Simulation summary

SCAN+rVV10 gives CdNbPt2 [P4/mmm] an atomic volume of 16.2 Å^3/atom. PET-OMat-S (machine-learned potential) gives Hf3Pt4Ge4 [Immm] a minimum optical phonon frequency ω_min at the Γ point (imaginary modes negative) of 12.48 cm-1. LDA predicts that Mn7Ni [Im-3m] (remark: doubtful: it includes the strain energy of another functional's geometry) has an enthalpy of formation of 0.14 eV atom⁻¹. LDA gives MnFeZrGe2 [I-4m2] (at 3 GPa) an electronic DOS in a window of about ±0.2 eV centered on the Fermi energy of 0.697 states/eV per atom, a spin polarization near EF of -33.73 % and a largest local magnetic moment (spin contribution) of 2.126 Bohr magnetons. v2-sregTM predicts that MgZr2ScRu2 [I4/mmm] has an electronic DOS in a window of about ±0.4 eV centered on the Fermi energy of 0.604 states/eV per atom. r²SCAN gives CaRhIn [Pnma] an atomic volume of 21.8 Å^3/atom. PET-MAD-S 1.6 (machine-learned potential) gives gamma-TiCu [P4/nmm] an atomic volume of 14.1 Å^3/atom. Measurements on it find a volume of 14.22 Å³/atom (diffraction). HSE06 gives Y2SnC [P6_3/mmc] a bulk modulus B0 of 85 GPa. HSE06 gives NaIF [I4/mmm] a computed Eg (direct) of 1.571 eV and a hole effective mass (harmonic mean over directions) of 0.782 m_0. OFR2 gives MoOs3 [Pmmn] an electronic DOS in a window of about ±0.2 eV centered on the Fermi energy of 0.790 states/eV per atom. LDA predicts that FePtPdCo [I-4m2] has a net magnetic moment μ of 1.37 μB per atom. LC-ωPBE predicts that Ti2RuNiBi2 [I-42d] has a bulk modulus B0 of 168 GPa. EV93 gives ZnIn4As4S [R3m] a computed E_gap of 0.36 eV. r²SCAN predicts that BaZn2P2 [P-3m1] has an atomic volume of 22.1 Å^3/atom. Experiment gives BaZn2P2 (I4/mmm) a volume of 21.37 Å³/atom (diffraction). LDA gives Cu2InGa4 [C2/m] an electronic DOS in a window of about ±0.2 eV centered on the Fermi energy of 0.336 states/eV per atom. r²SCAN predicts that TaWIrCo5 [Amm2] has a bulk modulus B0 of 302 GPa. PBEsol gives BeZnTe2 [P-4m2] (-0.75% biaxial strain in the (001) plane) a unit-cell parameter a of 4.088 angstrom, a lattice parameter c of 5.921 angstrom, a theoretical density of 5.531 g/cc, an average nearest-neighbor distance ⟨dNN⟩ of 2.489 angstrom, a shortest Be–neighbor distance in the first coordination shell of 2.452 angstrom and a maximum distance from Be to its first-shell neighbors of 2.452 angstrom. EAM (force field) gives L10 PdFe [P4/mmm] (remark: not the ground state) an atomic volume of 13.4 Å^3/atom. r²SCAN+D3(BJ) predicts that CH3BrClF [Pnma] has a minimum optical phonon frequency ω_min at the Γ point (imaginary modes negative) of 32.70 cm-1. PBEsol+DMFT predicts that TaNi2B4 [Immm] (at 1.5 GPa) has a largest screened d-shell local moment in the paramagnetic phase of 0.065 Bohr magnetons, an instantaneous d-shell moment (maximum over sites) of 1.057 Bohr magnetons and a quasiparticle mass renormalisation of 1.177. r²SCAN gives Sc5Cu4Al [P4/mmm] (+3% uniaxial strain along [100]) a lattice parameter c of 16.44 angstrom, a theoretical density of 4.774 g/cc, an average nearest-neighbor distance ⟨dNN⟩ of 2.815 angstrom, a shortest Cu–neighbor distance in the first coordination shell of 2.784 angstrom, a maximum distance from Cu to its first-shell neighbors of 2.840 angstrom and a mean lateral strain ε_lat of -1.066 %. PET-OMAD-S (machine-learned potential) gives MgSnSb2 [I-42d] an elastic modulus C44 of 25.02 GPa, a Hill-averaged Poisson ratio of 0.304, a polycrystalline longitudinal elastic wave velocity vl of 3.823 km/s, a S-wave velocity of the polycrystalline material of 2.028 km/s and a Debye temperature derived from elastic moduli of 207.6 K. r²SCAN gives MgNi2Ga [Fm-3m] a unit-cell parameter a of 5.850 angstrom, a theoretical density of 7.013 g/cc and an average nearest-neighbor distance ⟨dNN⟩ of 2.533 angstrom. HSE06 gives BaSn2Te3 [P-3m1] (P-3m1 order with 17% unlike pairs) an enthalpy of formation of -0.82 eV atom⁻¹. SevenNet-0 (machine-learned potential) gives CdBe7S5Se3 [P3m1] an elastic modulus C44 of 28.44 GPa, a Hill-averaged Poisson ratio of 0.293, a polycrystalline longitudinal elastic wave velocity vl of 5.750 km/s, a S-wave velocity of the polycrystalline material of 3.109 km/s and a Debye temperature derived from elastic moduli of 403.8 K. r²SCAN predicts that PtCu3 [Pm-3m] (-2% biaxial strain in the (110) plane) has an atomic volume of 12.3 Å^3/atom. r²SCAN gives ordered Sn0.5Ge1.5C5 [R3m] an atomic volume of 9.7 Å^3/atom. vdW-DF2 predicts that Ca2MgNi4Al3 [P-4m2] has an electronic DOS in a window of about ±0.2 eV centered on the Fermi energy of 0.575 states/eV per atom. r²SCAN gives In2GaAs3 [I4/mmm] an enthalpy of formation of -0.09 eV atom⁻¹. PBEsol gives Mo2IrO6 [P-3m1] (at 2.5 GPa) (remark: not the ground state) an electronic DOS in a window of about ±0.2 eV centered on the Fermi energy of 0.343 states/eV per atom, a spin polarization near EF of -47.58 % and a largest local magnetic moment (spin contribution) of 1.277 Bohr magnetons. SevenNet-0 (machine-learned potential) predicts that ordered Sn0.25Ge0.75S [Pmmm] has an atomic volume of 21.4 Å^3/atom. BEEF-vdW gives ZrMnGe [I4/mmm] (+2.25% uniaxial strain along [001]) an electronic DOS in a window of about ±0.2 eV centered on the Fermi energy of 0.730 states/eV per atom, a spin polarization near EF of 0.32 %, a largest local magnetic moment (spin contribution) of 2.294 Bohr magnetons, a strain energy per atom of 4.680 meV/atom and a longitudinal stress in uniaxial tension (+) or compression (−) of 4.015 GPa.